α-germanium telluride, under biaxial strain of +1.5% in the (0001) plane / PET-OMat-S (machine-learned potential) / volume 28.7 Å3/atom [measured: unstrained GeTe (Fm-3m): volume 27.27 Å³/atom (diffraction)]